DFT results

At the r2SCAN+U level, CuO2Pd (Pmmm) shows a largest spin moment within a sphere of 0.57 μB.
According to r2SCAN+rVV10, Tl3UGe2Se6 (C2/m) has a largest spin moment within a sphere of 1.38 μB.
At the r2SCAN+U+rVV10 level, Cl6Co2CsTl (C2/c) shows a largest spin moment within a sphere of 2.57 μB and a best other order less best altermagnet of -0.6 meV per magnetic atom.
According to r²SCAN, HfTaTi2 (P4/mmm) has a largest spin moment within a sphere of 1.15 μB.
According to r²SCAN, Ce2MnN3 (Immm) has a largest spin moment within a sphere of 2.58 μB.
According to r²SCAN, FeGa3Zr3 (C2/m) has a largest spin moment within a sphere of 2.60 μB.
At the r2SCAN+U level, Tl2FeVF6 (I4/mmm) shows a largest spin moment within a sphere of 3.46 μB.
According to r²SCAN, Ti3V3Sn2 (R32) has a largest spin moment within a sphere of 1.52 μB.
At the r2SCAN+U level, FeH6O12P3 (R-3c) shows a largest spin moment within a sphere of 4.10 μB, a mean spin splitting in the top 1 eV of filled states of 0.003 eV, a mean spin splitting in the bottom 1 eV of empty states of 0.00 eV and a best other order less best altermagnet of 8.2 meV per magnetic atom.
At the r2SCAN+U level, LiCoAsO4 (Pnma) shows a largest spin moment within a sphere of 2.61 μB and a best other order less best altermagnet of -3.0 meV per magnetic atom.
At the r2SCAN+U level, NiO6SbV (P-31c) shows a largest spin moment within a sphere of 1.74 μB and a best other order less best altermagnet of -0.6 meV per magnetic atom.
According to r²SCAN, AuCo2Zr2 (P4/mbm) has a largest spin moment within a sphere of 1.27 μB, a mean spin splitting in the top 1 eV of filled states of 0.068 eV, a mean spin splitting in the bottom 1 eV of empty states of 0.067 eV, a largest spin polarisation of a current of 48 % and a best other order less best altermagnet of 13 meV per magnetic atom.
At the r2SCAN+rVV10 level, Co2CsSe3 (Cmcm) shows a largest spin moment within a sphere of 2.16 μB and a best other order less best altermagnet of -43 meV per magnetic atom.
According to r2SCAN+rVV10, manganese bismuth selenide (Bi2MnSe4) (Fd-3m) has a largest spin moment within a sphere of 4.26 μB. Measurements on Bi2MnSe4 (C2/m) find an ordered moment of 3.45 μB (single crystal, for Mn, 4.2 K, single-crystal neutron diffraction).
According to r²SCAN, Mn2GeSe4 (Pnma) has a largest spin moment within a sphere of 4.40 μB, a mean spin splitting in the top 1 eV of filled states of 0.021 eV, a mean spin splitting in the bottom 1 eV of empty states of 0.021 eV and a best other order less best altermagnet of 2.9 meV per magnetic atom.
According to r2SCAN+U, CsMn(CO3)2 (P-1) has a largest spin moment within a sphere of 3.42 μB.
At the r2SCAN+U level, FeO3V (P21/c) shows a largest spin moment within a sphere of 3.35 μB and a best other order less best altermagnet of -4.8 meV per magnetic atom.
At the r2SCAN+U level, K3NiNp2O9 (P3m1) shows a largest spin moment within a sphere of 1.67 μB.
According to r2SCAN+rVV10, Fr2PaTe3 (C2/m) has a largest spin moment within a sphere of 1.08 μB.
At the r2SCAN+U+rVV10 level, Cl2CuF2Tl2 (Cmce) shows a largest spin moment within a sphere of 0.70 μB and a best other order less best altermagnet of -4.8 meV per magnetic atom.
According to r2SCAN+U, RaNi3V2O8(OH)2 (R-3m) has a largest spin moment within a sphere of 1.67 μB.
According to r2SCAN+U, Cu2FeIrO4 (P-3m1) has a largest spin moment within a sphere of 4.00 μB.
According to r2SCAN+U+rVV10, nickel(II) tetrachloroaluminate (NiAl2Cl8) (C2/c) has a largest spin moment within a sphere of 1.68 μB.
At the r2SCAN+rVV10 level, Br2MgMnS4Sb2 (C2/m) shows a largest spin moment within a sphere of 4.30 μB.